Crystal, Space group, Case, Functional, Volume [Å³ per atom], experiment
trigonal Te, "P3₁21, #152", -3% (0001) biaxial strain, PBEsol+D3, 30.4, unstrained Te (P3221): volume 33.77 Å³/atom (diffraction)
In, I4/mmm, -, r2SCAN meta-GGA, 26.3, volume 25.49 Å³/atom (diffraction)
B₂CS, "R3m, #160", at 3 GPa, PET-OMat-S (machine-learned potential), 8.9, -
BCo₂, "I4/mcm, #140", -, SevenNet-0 (machine-learned potential), 8.7, volume 8.85 Å³/atom (diffraction)
O₅TiW, "Pm, #6", at 5 GPa, MACE-MPA-0 (machine-learned potential), 12.1, -
GaAlAs2, Pmn21, -, PBEsol+D3, 22.6, -
C₃Ge₂Si₃Sn₂, "R3m, #160", -, SevenNet-0 (machine-learned potential), 16.5, -
AgNO3, R-3c, -, DFT (PBE), 14.0, AgNO3 (Pbca): volume 12.97 Å³/atom (diffraction)